Calculated properties

| Compound | Symmetry | System | Functional | Remark | Result | measured |
|---|---|---|---|---|---|---|
| orthorhombic Th3Tc3Ga8 | Immm | - | r²SCAN, from the Fermi surface | - | ⟨ħω_p⟩ 2.28 eV | - |
| monoclinic Ti2SnO6 | C2/c | - | r²SCAN | - | theoretical density 5.15 g/cm³; signed distance to the hull of all other phases (positive above) 20 meV per atom; cohesive energy of the solid 6.12 eV atom⁻¹ | - |
| trigonal Ho2Cu2GaSi | P3m1 | - | r²SCAN | 4f levels left out | calculated bandgap 0.00 eV | - |
| monoclinic K2WO4 | C2/m | - | HSE06 | - | calculated bandgap 6.20 eV | - |
| ScBe5 | P6/mmm | - | isotropic Eliashberg theory in PBEsol | - | superconducting Tc within the isotropic approximation to Eliashberg theory 0.0 K | - |
| Zr2BeSi | Amm2 | - | r²SCAN | - | highest Γ-point phonon frequency without LO–TO splitting 565 cm-1; lowest optical phonon frequency 178 cm-1; phonon ω_rms 311 cm-1 | - |
| orthorhombic SrHgSiS4 | Ama2 | - | r²SCAN+rVV10 | - | E_f -1.17 eV atom⁻¹ | - |
| cubic CaErMg2 | Fm-3m | - | r²SCAN | - | theoretical density 3.72 g/cm³; DOS at the Fermi level 0.82 per eV per atom | - |
| tetragonal Rb2GeBr2Cl2 | I4/mmm | - | HSE06 | - | calculated bandgap 1.58 eV | - |
| rhombohedral Lu2PBr | R-3m | - | r²SCAN | - | cell volume per atom 23.0 Å³/atom | - |
| orthorhombic BaPtP2 | Cmcm | - | r²SCAN+rVV10 | - | magnetization M 0.00 Bohr magnetons per atom | - |
| hexagonal K6CdO4 | P63mc | - | r²SCAN | - | cell volume per atom 19.5 Å³/atom | - |
| ZrNI | C2/c | - | r²SCAN, of the electrons alone, at long wavelengths | - | n_max − n_min 0.496; refractive index 2.388 | - |
| monoclinic As4SeS4 | C2/c | - | r²SCAN | - | cell volume per atom 27.6 Å³/atom | - |
| triclinic Hg3HfCl6 | P-1 | - | HSE06+D3 | - | E_f -1.30 eV atom⁻¹ | - |
| ZnRh2O4 | Fd-3m | - | r²SCAN | - | r2SCAN high-frequency relative permittivity 7.19 | - |
| tetragonal TiTa2 | I4/mmm | - | r²SCAN | - | calculated bandgap 0.00 eV | - |
| monoclinic NiBi6Br | Cm | - | r²SCAN+rVV10 | - | DOS at the Fermi level 0.25 per eV per atom | - |
| hexagonal Ba2CaCl6 | P-62m | - | r²SCAN+rVV10 | - | incompressibility 44 GPa; shear modulus μ 20 GPa; modulus of elasticity 52 GPa | - |
| Li3Au3GeSb2 | Imm2 | - | r²SCAN | - | theoretical density 8.54 g/cm³; signed distance to the hull of all other phases (positive above) 39 meV per atom; cohesive energy of the solid 3.09 eV atom⁻¹; DOS at the Fermi level 0.37 per eV per atom | - |
| tetragonal MgTi2Rh2Sn2 | I-42d | gap: G0W0, wavelength: 589, thickness: 30 | an independent-particle absorption spectrum (r²SCAN, shifted to G0W0's gap) | - | calculated offset of the absorption edge above Eg 0.27 eV; refractive index n (λ = 589 nm) 5.53; double refraction for 589 nm light 0.160 | - |
| tetragonal Bi2WO6 | I-42m | - | r²SCAN+rVV10 | - | cell volume per atom 15.6 Å³/atom | Bi2WO6 (Pca21): volume 13.53 Å³/atom (296 K, diffraction) |
| hexagonal Sr3Rh(CN)3 | P63/m | - | r²SCAN | - | magnetization M 0.00 Bohr magnetons per atom | - |
| rhombohedral ScTiN2 | R-3m | - | anisotropic Eliashberg theory in PBEsol | - | anisotropic Eliashberg Tc 1.4 K | - |